| Formula | Symmetry | System | Method | Remark | Result | measured |
|---|---|---|---|---|---|---|
| rhombohedral Rb<sub>3</sub>SbF<sub>6</sub> | R3, #146 | - | r²SCAN | - | volume per atom 20.4 Å3/atom | - |
| rhombohedral PuAl<sub>3</sub> | R-3m, #166 | - | BEEF-vdW | not the ground state | computed VBM–CBM gap 0.00 eV | - |
| rhombohedral S | R-3m, #166 | - | rSCAN | - | electronic DOS in a window of about ±0.2 eV centered on the Fermi energy 1.042 states/eV per atom; mean carrier speed at the Fermi energy 3.569 10⁵ m/s | - |
| tetragonal CsMg<sub>4</sub>SbAs<sub>2</sub> | P4/mmm, #123 | - | r²SCAN | - | E<sub>form</sub> -0.75 eV/atom | - |
| ReMo2Se4Te2 | P3m1 | - | rev-vdW-DF2 | doubtful | max. atomic spin moment m<sub>s</sub> 0.341 μ_B | - |
| monoclinic HfZrTiNi<sub>4</sub>As<sub>3</sub>P | Pm, #6 | +2% biaxial strain parallel to (001) | rev-vdW-DF2 | doubtful: the average over energy may be far from the value at the Fermi level itself, and can even change the other way | electronic DOS in a window of about ±0.4 eV centered on the Fermi energy 0.433 states/eV per atom | - |
| tetragonal TiFe<sub>3</sub>Al<sub>2</sub> | P4/mmm, #123 | -1.2% biaxial strain parallel to (001) | PBEsol | - | total magnetic moment per atom 0.21 μB/atom | - |
| rhombohedral Mn<sub>3</sub>WO<sub>6</sub> | R-3, #148 | - | TASK | not the ground state | reciprocal of the direction-averaged inverse hole effective mass 2.420 m_e; max. atomic spin moment m<sub>s</sub> 4.593 μ_B | Mn3WO6 (Ni3TeO6-type, R3): ordered moment = 4.2 μB (for Mn, 5 K, neutron powder diffraction) |